V2Pt9Ag (space group P4/mmm, tetragonal), gold incorporated on the platinum sublattice (site 1 of 4), substituted fraction x = 1/18 by PBEsol => substitution energy 0.04 eV
C54 RuAl2, manganese incorporated on the ruthenium sublattice, 12.5% Mn-doped by HSE06 => calculated widest gap near the Fermi level 0.218 eV, calculated gap between filled and empty levels 0.218 eV, net spin moment of the cell 1 μB, largest spin moment on one atom 2.995 μB [observed: undoped RuAl2 (Fddd): band gap 0.3 eV (polycrystal, 95% dense, Arrhenius fit of resistivity above 500 K)]
orthorhombic CaGeO3 perovskite by HSE06 => calculated smallest direct gap 4.012 eV
Y6Sc6ON11 (space group C2, monoclinic), middle dopant–dopant configuration by HSE06 => calculated widest gap near the Fermi level 1.002 eV, calculated gap between filled and empty levels 0.000 eV
LaYbSe2S (space group Cmc21, orthorhombic) by HSE06 (remark: 4f levels left out) => calculated band gap 1.33 eV
ZrO2 (space group P42/nmc, tetragonal), gallium incorporated on the zirconium sublattice, substituted fraction x = 1/8 by B1WC => calculated widest gap near the Fermi level 4.901 eV, calculated gap between filled and empty levels 0.000 eV, net spin moment of the cell 1 μB, largest spin moment on one atom 0.122 μB [observed: undoped ZrO2 (tetragonal, P42/nmc): band gap 5.8 eV]
(100) In3Ga2As3Sb2 surface (space group Imm2, orthorhombic), 8.6 Å thick by LDA (remark: doubtful: it includes the strain energy of another functional's geometry) => surface energy 0.56 J/m2
PdGa4Al (space group I4/mcm, tetragonal) by rVV10 => density of states within about 0.4 eV of the Fermi level 0.286 states/eV per atom, shear modulus (Hill average) 36.27 GPa, Young's modulus (Hill average) 92.60 GPa, elastic constant C11 115.1 GPa, elastic constant C12 32.20 GPa, elastic constant C13 44.83 GPa